Computed values

DFT (PBE) gives TiNb₂CN₂ in I4mm, tetragonal (uniaxial strain ε = -0.8% along [001]) a mean lateral strain ε_lat of 0.130 %. PBE+D3(BJ) gives Nb2WMoS8 in Pmm2 (+3% uniaxial strain along [100]) a lattice parameter a of 3.330 angstrom, a unit-cell edge length b of 11.89 angstrom, a c-axis lattice parameter of 5.572 angstrom, a crystal density of 5.434 g/cm³, an average nearest-neighbor distance ⟨dNN⟩ of 2.421 angstrom and a shortest S nearest-neighbour distance of 2.401 angstrom. DFT (PBE) gives NiIn2S4 in Fd-3m (-2.25% uniaxial strain along [111]) a DOS near EF (about ±0.4 eV) of 0.627 states/eV per atom, an electron spin polarization in an energy window around EF of -31.73 % and a maximum atom-resolved spin moment of 0.857 Bohr magnetons. HSE06 hybrid DFT predicts that ilmenite potassium metaantimonate has a computed band-gap energy of 4.47 eV. r2SCAN meta-GGA predicts that Sc₂YGaN₄ in Pmmm, orthorhombic (at the lattice parameters of Sc₂InGaN₄) has a minimum optical phonon frequency ω_min at the Γ point (imaginary modes negative) of -28.50 cm⁻¹. In the lab, In (I4/mmm) shows a volume of 25.49 Å³/atom (diffraction). WC gives In in Fm-3m a cell volume per atom of 26.0 A^3/atom. DFT (PBEsol) predicts that Fe3Ni5 in Pm has a cell volume per atom of 10.7 A^3/atom. DFT (PBE) predicts that La₂MnCoSi₂ in P4̄m2, tetragonal (-1% isotropic strain within the (001) plane) has a cell volume per atom of 20.3 A^3/atom. DFT (PBEsol) predicts that In2PSb in R-3m (on the lattice of In2AsSb) has a DOS near EF (about ±0.2 eV) of 0.548 states/eV per atom and an average Fermi velocity of 7.353 10⁵ m/s. In experiments on unstrained ZrC (Fm-3m), the volume is 12.98 Å³/atom (298 K, diffraction). PET-MAD-S 1.6 (machine-learned potential) predicts that rock-salt zirconium monocarbide in Fm3̄m, cubic (+1.6% isotropic strain within the (110) plane) has a cell volume per atom of 13.5 A^3/atom. RPBE predicts that a sheet of VNBr has a magnetization M of 0.33 μB/atom. r2SCAN meta-GGA gives Pb2CuZnO4 in P4/mmm a cell volume per atom of 15.8 A^3/atom. MACE-MPA-0 (machine-learned potential) predicts that Ca2TiRuO6 in I4/m has a cell volume per atom of 11.7 A^3/atom. PET-MAD-S 1.6 (machine-learned potential) gives SiGe in Pmma (+3.6% uniaxial strain along [001]) a cell volume per atom of 21.7 A^3/atom. DFT (PBEsol) predicts that Sr₄RhTaO₈ in C2/m, monoclinic (sheared by +2.25% between the [100] and [010] axes) (remark: doubtful: the gap is so narrow that the bands may be crossed or inverted) has a computed minimum direct band gap of 0.791 eV. AM05 gives ordered InP₀.₅As₀.₅ in F4̄3m, cubic (-0.8% isotropic strain within the (001) plane) a computed band-gap energy of 0.15 eV. AM05 predicts that HfVN₂ in P4/mmm, tetragonal (remark: doubtful: it includes the strain energy of another functional's geometry) has a formation energy of -1.58 eV atom⁻¹. DFT (PBE) gives CuPt-ordered GaP₀.₅As₀.₅ in R3m, rhombohedral (+2.25% (0001) biaxial strain, out-of-plane dimension fixed) (remark: without LO-TO splitting) an ω_max(Γ) of 326 cm⁻¹. r2SCAN meta-GGA predicts that K₂MnP₂O₇ in P4̄2₁m, tetragonal has a magnetization M of 0.00 μB/atom. SevenNet-0 (machine-learned potential) predicts that TiTaNbN₃ in Imm2, orthorhombic (+1.2% isotropic strain within the (010) plane) has a cell volume per atom of 10.7 A^3/atom. Experimentally, Cu2ZnSnS4 (I-4) has a volume of 20.02 Å³/atom (293 K, diffraction). DFT (PBE) predicts that Cu2ZnSnS4 in I-42m has a cell volume per atom of 20.5 A^3/atom. DFT (PBEsol) predicts that GeSe₂ (germanium diselenide) in Pa3̄, cubic (remark: doubtful: it includes the strain energy of another functional's geometry) has an energy relative to the I4̄2d phase of 81.42 meV/atom. DFT (PBEsol) gives NaGaSe₂ in I4/mcm, tetragonal (at the lattice parameters of NaGaTe₂) a computed minimum direct band gap of 1.433 eV. DFT (PBEsol) gives Ga₂AlAs₃ in Imm2, orthorhombic (uniaxial strain ε = +1% along [010]) a minimum optical phonon frequency ω_min at the Γ point (imaginary modes negative) of 74.51 cm⁻¹.